Formula & Space group & System & Method & Remark & Result & experiment \\
\hline
Co2Ga3 & P-3m1, trigonal & - & r2SCAN+DMFT at 600 K with a fixed double counting, paramagnetic, from the conductivity under 0.5 eV & - & plasma energy from the DMFT conductivity integrated up to 0.5 eV 4.69 eV & - \\
Ta7Mo5 & P4/mmm & (106) surface & r2SCAN meta-GGA & - & electron work function 4.72 eV & - \\
Na4Sn & I4/m, tetragonal & - & PBEsol with the coupling to phonons, with spin-orbit coupling & - & linear specific heat coefficient including spin-orbit effects 3.26 mJ/(mol K²) & - \\
ScPt2Si & Pnma, orthorhombic & - & PBEsol with the coupling to phonons & - & γ 4.30 mJ/(mol K²) & - \\
Ba6NpO8 & Fm-3m, cubic & - & r2SCAN meta-GGA & the magnetic order is undecided & magnetization M 0.00 Bohr magnetons per atom & - \\
Ti2VO5 & C2/c, monoclinic & - & r2SCAN meta-GGA & - & incompressibility 197 GPa & - \\
β-WB & Cmcm & - & anisotropic Eliashberg theory in r2SCAN & - & anisotropic Eliashberg T_c (r2SCAN) 6.0 K & superconducting temperature = 2.8 K (by magnetic measurements) \\
Co6Si2B & P-62m & (11-20) surface & r2SCAN meta-GGA & - & E_surf 2.33 J/m² & - \\
KLiHgTe2 & I-4m2, tetragonal & - & r2SCAN+rVV10 & - & computed lowest direct bandgap 0.99 eV & - \\
skutterudite Sn3Ir2Te3 & - & - & evGW0 & - & computed electronic band gap 1.20 eV & - \\
K3TbCl6 & P21/c, monoclinic & - & HSE06 hybrid DFT & with a line 85% as strong at 135 cm⁻¹ & wavenumber of the most intense Raman band calculated with HSE06 262 1/cm & - \\
La4ZnTe3 & Cmmm, orthorhombic & - & r2SCAN+rVV10 & - & magnetization M 0.00 Bohr magnetons per atom & - \\
Sb4S3 & Pnma, orthorhombic & - & HSE06+D3 & relaxed again to an a axis 6% shorter than its try's & maximum IR mode intensity calculated with HSE06 355 km/mol per formula unit; total IR intensity per unit volume (HSE06) 9.76 km/mol per Å³; HSE06 intensity of the strongest IR band as a share of the total IR intensity 19 %; highest zone-centre vibrational wavenumber from HSE06, excluding the LO shift 350 1/cm & - \\
CuCd2GaTe4 & I-4, tetragonal & temperature: 300 & r2SCAN+rVV10 & - & c-axis κ_lat at 300 K from first-principles Boltzmann transport (r²SCAN) 4.34 W/mK & - \\
YUB8 & Cmmm, orthorhombic & - & r2SCAN meta-GGA & - & largest atomic magnetic moment 1.90 μB; saturation magnetization 0.00 T; abs((N_↑ − N_↓)/(N_↑ + N_↓)) at E_F 0.00 %; energy advantage of parallel spin alignment over the best alternative arrangement -95 meV per magnetic atom & - \\
HfNb3C4 & Pm-3m & - & r2SCAN meta-GGA & - & calculated density 9.09 g/cm³; formation energy ΔE_cp relative to the most competing phases 13 meV atom⁻¹; E_coh 7.76 eV atom⁻¹; DOS(E_F) 0.31 per eV per atom & - \\
Y5Te4I & I4/m, tetragonal & - & r2SCAN+rVV10 & - & calculated density 6.06 g/cm³; formation energy ΔE_cp relative to the most competing phases 94 meV atom⁻¹; E_coh 4.72 eV atom⁻¹; DOS(E_F) 0.59 per eV per atom & - \\
Pb2Ti3O8 & P21/m, monoclinic & NSP calculation & r2SCANh & - & computed lowest direct bandgap 3.63 eV; calculated density 6.20 g/cm³ & - \\
ScTi2O5 & C2/c & - & r2SCAN meta-GGA & - & calculated density 4.12 g/cm³; formation energy ΔE_cp relative to the most competing phases 17 meV atom⁻¹; E_coh 6.88 eV atom⁻¹; DOS(E_F) 0.19 per eV per atom & - \\
Y2O2Te (yttrium oxytelluride) & I4/mmm, tetragonal & wavelength: 589 & HSE06 with independent particles & - & α at 589 nm based on the HSE06 electronic structure 0 per μm; ε_∞ (HSE06-IPA) 6.00 & - \\
LaCuOTe (lanthanum copper oxytelluride) & P4/nmm, tetragonal & - & an optimally tuned hybrid with spin-orbit coupling & - & computed electronic band gap 2.30 eV & band gap = 2.31 eV (293 K, optical absorption edge) \\
Cu4ZrTe4 & I-42m & - & r2SCAN meta-GGA & - & computed electronic band gap 1.37 eV & - \\
MnAs2S4 & C2/m, monoclinic & - & Boltzmann equation in r2SCAN+rVV10 & - & fractional contribution of intermode tunnelling to κ_ph at T = 300 K from the phonon Boltzmann equation in r2SCAN 13.00 %; mean phonon Γ/ω at 300 K (r2SCAN BTE) 5.00 % & - \\
HfZr3N4 & P-3m1, trigonal & - & r2SCAN, quasi-harmonic to first order & - & r²SCAN orientation-averaged coefficient of linear thermal expansion at 300 K 6.1 ppm/°C; r²SCAN mean coefficient of linear thermal expansion (CLTE) between 300 and 1000 K 7.2 ppm/°C; Grüneisen γ (300 K, r²SCAN) 1.74; constant-volume thermal pressure coefficient at 300 K from the r2SCAN functional 4.64 MPa/K & - \\